Task: estimate the r²SCAN result for Rh₂O₃ in R3̄c, No. 167 (-0.8% biaxial strain in the (0001) plane).
Answer: lowest optical phonon frequency at Γ (imaginary shown as negative) 200.0 cm-1

Task: estimate the LDA result for Y₂InN₃ in P3̄m1, No. 164.
Answer: cell volume per atom 13.3 Å³ per atom

Task: estimate the SevenNet-l3i5 (machine-learned potential) result for GeSc₂Se₂Te₂ in R3̄m, No. 166.
Answer: cell volume per atom 29.8 Å³ per atom

Q: What does GGA-PBEsol give for Co₂FeZn in P4/mmm, No. 123?
A: The cell volume per atom is 11.1 Å³ per atom.

Task: estimate the GGA-PBE result for TaNiAl₂ in Fm3̄m, No. 225.
Answer: cell volume per atom 14.7 Å³ per atom

Task: estimate the WC+SOC result for TiB in Pnma.
Answer: calculated band gap E_g 0.00 eV
As measured, TiB (Pnma) has a band gap of 0 eV (a metal, no gap).

Q: What does PW91 give for a 2D slab of PbSe?
A: The electron affinity (EA) is 3.18 eV.

Q: What does GFN1-xTB (tight binding) give for BiTe in F4̄3m, No. 216?
A: The cell volume per atom is 45.6 Å³ per atom.
Experiment gives BiTe (P-3m1) a volume of 33.89 Å³/atom (diffraction).